First-principles data

formula & space group & case & experiment & theory & remark & result \\
\hline
RuNiAl2 & P4/mmm & - & - & r²SCAN & without LO-TO splitting & top zone-centre optical mode 392 cm-1 \\
triclinic C$_{28}$H$_{24}$N$_2$O$_4$S$_4$ & No. 2 & at 2 GPa & C28H24N2O4S4 (P-1) at ambient pressure: volume = 10.78 Å³/atom (296 K, diffraction) & r2SCAN+rVV10 & doubtful: the cell isn't fully relaxed & volume 9.0 Å^3/atom \\
tetragonal Hf$_3$Ru$_2$Ni & No. 123 & - & - & r²SCAN & - & volume 16.5 Å^3/atom \\
cubic TiNi$_4$Au & No. 216 & at 10 GPa & - & MGGAC & - & density of states N(E) averaged over approximately E$_F$ ± 0.2 eV 0.576 states/eV per atom \\